First-principles data

epsilon-ZrH₂ / PW91 / theoretical bandgap: 0.00 eV
anatase-type ZrO₂, -3% (110) biaxial strain / rigid-ion Morse (force field) / average volume per atom: 13.8 Å³ per atom [measured: unstrained ZrO2 (P21/c): volume = 11.74 Å³/atom (diffraction)]